Computed values

Tl (space group P63/mmc) was studied in PBEsol (remark: without LO-TO splitting), where its ω<sub>max</sub>(Γ) equals 89 cm⁻¹.
Within r2SCAN, In<sub>2</sub>Ni<sub>4</sub>Ir<sub>2</sub>BC (space group I4/mmm, tetragonal) is found to have a lowest optical phonon frequency at Γ (imaginary shown as negative) of 54.67 cm⁻¹.
Within MACE-MPA-0 (machine-learned potential), Sn<sub>2</sub>Al<sub>3</sub>RuZr<sub>3</sub> (space group P-62m, hexagonal) is found to have a B<sub>0</sub> of 97 GPa.
Within PET-OMAD-S (machine-learned potential), wurtzite BP (space group P6<sub>3</sub>mc, hexagonal) is found to have a highest Γ-point phonon frequency of the simulation cell of 789.2 cm⁻¹.
Within HSE06+D3(BJ), ReTaS<sub>3</sub>Se (space group P3m1, trigonal) is found to have a single-crystal elastic constant C33 of 100.9 GPa, a single-crystal elastic constant C44 of 21.51 GPa and a Hill-averaged Poisson ratio of 0.328.
Within r2SCAN, MnMo<sub>2</sub>W (space group F-43m, cubic) is found to have a unit-cell parameter a of 6.139 angstrom, a density of 12.37 g cm⁻³ and an average nearest-neighbor distance of 2.658 angstrom.
Within r²SCANh, AlScN<sub>2</sub> (space group R-3m, rhombohedral) (under uniaxial strain of -0.8% in the [11-20] direction) is found to have a calculated minimum direct band gap of 3.744 eV.
Within PBEsol, B<sub>2</sub>NP (space group I-42d, tetragonal) is found to have a transverse sound velocity v<sub>t</sub> of the polycrystalline aggregate of 8.321 km/s and a Debye temperature derived from elastic moduli of 1333 K.
zinc-blende BeS (space group F-43m) (+2% uniaxial strain along [110]) was studied in r2SCAN, where its average volume per atom equals 14.6 A^3/atom.
Within r2SCAN, AgCs<sub>2</sub>Cl<sub>7</sub> (space group I4/mmm, tetragonal) is found to have a unit-cell parameter a of 7.697 angstrom, a cell parameter along the c axis of 10.54 angstrom, a density of 3.307 g cm⁻³, an average nearest-neighbor distance of 2.613 angstrom and an avg. distance from Cs to its 12 NNs of 3.827 angstrom.
Within PBE0, Ge<sub>3</sub>SnC<sub>4</sub> (space group P-6m2, hexagonal) is found to have a calculated minimum direct band gap of 2.148 eV.
Na<sub>8</sub>SeS<sub>3</sub> (space group Pm-3m, cubic) was studied in TPSS, where its electron effective mass equals 0.29 mₑ.
MoMg<sub>2</sub>O<sub>5</sub> (space group Cmcm, orthorhombic) was studied in HSEsol, where its average volume per atom equals 11.6 A^3/atom.
ZnZr<sub>5</sub> (space group P4/mmm, tetragonal) was studied in r2SCAN (remark: doubtful), where its c-axis Drude plasma frequency equals 3.081 eV.
Within HSE06, Zr<sub>3</sub>TaCN<sub>3</sub> (space group Pmm2, orthorhombic) is found to have a calculated band gap E<sub>g</sub> of 0.00 eV.
Ge<sub>7</sub>C (space group Amm2, orthorhombic) (-0.8% equibiaxial strain in (001)) was studied in LDA, where its average volume per atom equals 18.8 A^3/atom.
PbNiCu<sub>2</sub>O<sub>4</sub> (space group P2/m, monoclinic) was studied in TM (remark: not the ground state), where its magnetic moment per atom equals 0.25 μB per atom.
Ag<sub>2</sub>SiSe<sub>3</sub> (space group P2<sub>1</sub>/c, monoclinic) (-3.6% uniaxial deformation along [010], cell otherwise fixed) was studied in HSE06, where its lowest optical phonon frequency at Γ (imaginary shown as negative) equals 19.28 cm⁻¹.
Heusler MnCo2Si (space group Fm-3m) (+1% biaxial strain in the (001) plane) was studied in PET-OMat-S (machine-learned potential), where its average volume per atom equals 11.2 A^3/atom. In the lab, unstrained MnCo2Si (Fm-3m) shows a volume of 11.09 Å³/atom (diffraction).
Within HISS, AlGa<sub>2</sub>In<sub>2</sub>P<sub>5</sub> (space group Imm2, orthorhombic) is found to have a calculated minimum direct band gap of 2.293 eV.
Ca<sub>2</sub>GeTe<sub>3</sub> (space group P-3m1, trigonal) was studied in mTASK (remark: doubtful), where its reciprocal of the direction-averaged inverse hole effective mass equals 0.866 mₑ.
L10 FeNi (space group P4/mmm, tetragonal) (under uniaxial strain of -1.5% in the [100] direction) was studied in PBEsol, where its average volume per atom equals 10.7 A^3/atom. In experiments on unstrained FeNi (P4/mmm), the volume is 11.49 Å³/atom (diffraction).
Within PET-OMat-S+D3(BJ) (machine-learned potential), Ag<sub>2</sub>KRbSe<sub>2</sub> (space group P-3m1, trigonal) is found to have a B<sub>0</sub> of 31 GPa.
ZrTa<sub>5</sub> (space group Cmmm, orthorhombic) (cell parameters taken from Ta<sub>5</sub>Nb) was studied in r²SCAN+SOC, where its calculated band gap E<sub>g</sub> equals 0.00 eV.
Within DD-RSH-CAM, Sc4Se5S (space group Pm) is found to have a calculated band gap E<sub>g</sub> of 2.19 eV.
Ir3Au (space group R-3m) (+1% biaxial strain in the (0001) plane) was studied in r2SCAN, where its strain component in the direction normal to (0001) equals -0.741 %.
SnCdSiO<sub>5</sub> (space group C2/c, monoclinic) (at p = 16 GPa) was studied in HSE06, where its unit-cell parameter a equals 6.374 angstrom, its unit cell dimension b equals 8.602 angstrom, its cell parameter along the c axis equals 6.938 angstrom, its density equals 6.414 g cm⁻³, its average nearest-neighbor distance equals 1.756 angstrom and its smallest first-neighbour distance of silicon equals 1.612 angstrom.
TiHfMg<sub>2</sub>O<sub>6</sub> (space group R3, rhombohedral) (under uniaxial strain of +0.75% in the [0001] direction) was studied in PBEsol, where its lowest optical phonon frequency at Γ (imaginary shown as negative) equals 185.9 cm⁻¹, its average electronic part of the relative permittivity equals 4.728, its direction-averaged n(0) equals 2.174 and its optical anisotropy Δn (n<sub>e</sub> − n<sub>o</sub>) equals -0.046.
TiHfSi (space group P4/nmm, tetragonal) was studied in HISS, where its electronic density of states near the Fermi level (within about 0.2 eV) equals 0.581 states/eV per atom.
TaTi2S5Se (space group P3m1) was studied in rVV10, where its density equals 4.713 g cm⁻³, its average nearest-neighbor distance equals 2.487 angstrom, its unit-cell parameter a equals 3.391 angstrom, its cell parameter along the c axis equals 18.25 angstrom and its ⟨d<sub>NN</sub>⟩ (Ti site, 6-fold coordination) equals 2.494 angstrom.
Within r²SCAN+rVV10, PtMo<sub>2</sub>S<sub>6</sub> (space group C2/m, monoclinic) (cell parameters taken from Sn<sub>2</sub>PtS<sub>6</sub>) (remark: without LO-TO splitting) is found to have an ω<sub>max</sub>(Γ) of 397 cm⁻¹.
Within revM06, Al<sub>3</sub>GaN<sub>2</sub>P<sub>2</sub> (space group Pm, monoclinic) (under uniaxial strain of +4.5% in the [001] direction) is found to have a calculated minimum direct band gap of 2.904 eV.